When cristobalite-like germanium diselenide (I-42d, no. 122) is calculated with DFT-LDA, the calculated band-gap energy is 1.28 eV. When GeSe2 (amorphous) is measured, the optical gap is 2.2 eV (optical absorption). When EuGe2-type calcium disilicide (-2.25% biaxial strain parallel to (11-20), zero out-of-plane strain) is calculated with DFT-LDA, the calculated band-gap energy is 0.00 eV. In the lab, unstrained CaSi2 (6-layer polytype, R-3m) shows a band gap of 0 eV (metallic, no gap). When a 2D sheet of ordered Hf0.5Ti0.5S3 (strained +2% along both in-plane axes) is calculated with HSE06 hybrid DFT, the calculated band-gap energy is 1.58 eV. When ScYN2 (C2/m) is calculated with DFT (PBE) (remark: doubtful: so small a gap may close between the k-points), the calculated band-gap energy is 0.03 eV. When TiSiO4 (F-43m) is calculated with B3LYP, the calculated band-gap energy is 5.93 eV. When MoReS2Se2 (Pm) (+2.4% biaxial strain in the (001) plane) is calculated with WC+SOC, the calculated band-gap energy is 0.00 eV. We ran LDA (VWN) on W2S3Se (Cm) and found that its calculated band-gap energy is 0.81 eV. We ran DFT-LDA on β-MoSi2 (P6222) (remark: doubtful: the gap is so narrow that the bands may be crossed or inverted) and found that its calculated band-gap energy is 0.03 eV.